Calculated properties

* RuCoNi2Al5 in No. 25, P = 4 GPa: PBE (remark: doubtful) net spin moment 0.22 Bohr magnetons per atom
* ordered WSe1.5S0.5, sheet, biaxial in-plane strain ε = +2.4%: r2SCAN calculated band gap 1.28 eV
* ordered Ca0.5Sr0.5FI in No. 166: PBEsol enthalpy of formation -2.75 eV atom⁻¹
* TaPbSe2 in No. 187, -2% axial strain in the [11-20] direction: LDA a 3.396 Å, cell parameter along the c axis 9.308 Å, mass density 9.886 g/cm^3, average nearest-neighbor distance ⟨dNN⟩ 2.665 Å, minimum first-shell distance around Ta 2.557 Å, maximum first-shell Ta–neighbour separation r_max 2.572 Å; vs expt.: unstrained TaPbSe2 (alpha phase, hexagonal, P-6m2): a = 3.45, c = 9.35 Å (X-ray diffraction)